Calculated properties

With MS2, we obtain for the (001) surface of ScAlO3 perovskite (5.0 Å film) an ionization potential of 6.11 eV.
With r2SCAN, we obtain for the (110) surface of sphalerite-type CdSe (4.3 Å film) an ionization potential of 5.99 eV. Experiment gives CdSe (wurtzite, P63mc) an ionisation energy of 6.62 eV ((110) face, photothreshold).
With PBEsol, we obtain for the (100) surface of Cd2ZnSe3 (I-4m2) (4.3 Å film) an ionization potential of 5.74 eV.
With r2SCAN, we obtain for a two-dimensional (2D) nanosheet of BN (Fmm2) (1 layer) an ionization potential of 6.05 eV.
Calculations on the (100) surface of LiAg3Cl4 (C2/m) (6.4 Å film) with MS2 yield an ionization potential of 5.99 eV.
Calculations on the (100) surface of Sr2HfTiO6 (I4/m) (11.1 Å film) with LDA yield an ionization potential of 6.56 eV.
Calculations on the (11-20) surface of Ga2AlAs3 (P3m1) (6.1 Å film) with PBE+D4 yield an ionization potential of 5.00 eV.
With optB88-vdW, we obtain for a two-dimensional (2D) nanosheet of Ge2SSe (Pmc21) (1 layer) an ionization potential of 5.14 eV. As measured, Ge2SSe (alloy, Pnma) has an ionisation energy of 5.6 eV (XPS).